First-principles data

When LaNi2Al3 (P6/mmm) is calculated with r²SCAN, the resistivity ρ at 300 K is 26 μΩ-cm.

We ran rVV10 on ordered In0.6Al0.4P (I-4m2) (+1% biaxial strain in the (001) plane) and found that its E_strained − E_unstrained is 1.423 meV atom⁻¹ and its mean in-plane stress (negative in compression) is 0.940 GPa.

When iron monosulfide (P4/nmm) (+2% uniaxial strain along [100], other dimensions held) is calculated with LDA, the average DOS within approximately ±0.2 eV of the Fermi level is 0.544 states/eV per atom, the average electron speed at the Fermi level is 2.965 10⁵ m/s, the E_strained − E_unstrained is 2.922 meV atom⁻¹ and the tension-positive uniaxial stress is 3.342 GPa.

We ran rVV10 on YbMn2Sb2 (P-3m1) (remark: not the ground state; doubtful: it relaxed to a cell whose proportions differ from the given one's by over 8%; 4f moments left out) and found that its average DOS within approximately ±0.2 eV of the Fermi level is 1.153 states/eV per atom, its spin polarisation near the Fermi level is -42.50 % and its largest local magnetic moment (spin contribution) is 3.179 μ_B. Measurements on YbMn2Sb2 (P-3m1) find an ordered moment of 3.6 μB (for Mn, give or take 0.1, by neutron diffraction).

We ran r²SCAN on SrV2PdS8 (P-3) (remark: without LO-TO splitting) and found that its ω_max(Γ) is 531 cm-1.

When Ba2H2O2ClBr (P3m1) is calculated with PBEsol (remark: without LO-TO splitting), the ω_max(Γ) is 3635 cm-1.

When VGe (P2_13) is calculated with PBEsol, the lowest optical phonon frequency at Γ (imaginary shown as negative) is 122.9 cm-1.

When In2Al2P3As (R3m) is calculated with PBEsol, the lowest optical phonon frequency at Γ (imaginary shown as negative) is 41.03 cm-1.

We ran r²SCAN on Sn2SiN4 (P2_1/m) and found that its static dielectric constant ε_0 is 11.

When SrMg4Sc (F-43m) is calculated with PET-OMat-S (machine-learned potential), the G_Hill is 14.16 GPa, the Hill Young's modulus E_H is 37.15 GPa, the c11 is 47.62 GPa, the c12 is 25.50 GPa, the c44 is 16.71 GPa and the Poisson's ratio ν_H in the Hill approximation is 0.312.

We ran r2SCAN+D3(BJ) on BiSbO3 (Pna2_1) (remark: doubtful: it includes the strain energy of another functional's geometry) and found that its formation enthalpy is -1.4 eV atom⁻¹.

We ran r²SCAN on TiCo4Pt (F-43m) (remark: doubtful) and found that its lowest optical phonon frequency at Γ (imaginary shown as negative) is 59.35 cm-1.

We ran r²SCAN on MgCd2S3 (P-3m1) and found that its atomic volume is 19 Å^3/atom.

We ran vdW-DF-cx on Ba2CoGa (R3m) and found that its atomic volume is 32 Å^3/atom.

We ran PET-OMAD-S (machine-learned potential) on LaMo2Ga2C (P4/mmm) and found that its formation enthalpy is -0.4 eV atom⁻¹.

We ran PBEsol on HSE06 bands+SOC on ordered Sc0.5In0.25Al0.25N (R-3m) (+1% uniaxial strain along [0001]) and found that its isotropically averaged electron mobility μ_e at 300 K is 229.6 cm2/V·s, its μ_e along the stress axis at 300 K is 224.4 cm2/V·s, its μ_n (⊥ stress, avg., 300 K) is 232.1 cm2/V·s, its orientation-averaged mobility of holes at 300 K is 125.8 cm2/V·s, its μ_p (∥ stress, 300 K) is 240.4 cm2/V·s and its mean hole mobility transverse to the applied stress at 300 K is 68.50 cm2/V·s.

We ran PET-MAD-S 1.6 (machine-learned potential) on β-Sn3N4 (P63/m) and found that its G_Hill is 33.82 GPa, its Hill Young's modulus E_H is 92.51 GPa, its c11 is 151.3 GPa, its c12 is 106.4 GPa, its c13 is 71.87 GPa and its c33 is 256.9 GPa. Experimentally, Sn3N4 (γ, spinel, Fd-3m) has a shear modulus of 64 GPa (nanoindentation).

We ran MEAM (force field) on CoPt8 (I4/mmm) (at 15 GPa) and found that its atomic volume is 14 Å^3/atom.

We ran rVV10 on Hf2ZrS2Se4 (P3m1) and found that its formation enthalpy is -1.4 eV atom⁻¹.

We ran PET-OMAD-S (machine-learned potential) on TaSi2C3 (P3m1) and found that its c44 is 49.27 GPa, its Poisson's ratio ν_H in the Hill approximation is 0.306, its longitudinal wave velocity of the polycrystalline aggregate is 7.074 km s⁻¹, its speed of sound (shear waves, polycrystal) is 3.737 km s⁻¹ and its Debye temperature from elastic wave velocities is 549.5 K.

When Sr2AuN (R-3m) is calculated with LDA, the atomic volume is 22 Å^3/atom. Measurements on Sr2AuN (Cmcm) find a volume of 23.61 Å³/atom (diffraction).

We ran r²SCAN on Ba2Br5 (Ibam) (-2.25% biaxial strain in the (001) plane) and found that its lowest optical phonon frequency at Γ (imaginary shown as negative) is 45.68 cm-1.

When SnZr2S2Se4 (C2) is calculated with r2SCAN+rVV10, the formation enthalpy is -1.2 eV atom⁻¹.

When ZrS2 (R-3m) (at 1.5 GPa) is calculated with r2SCAN+D3(BJ), the atomic volume is 22 Å^3/atom.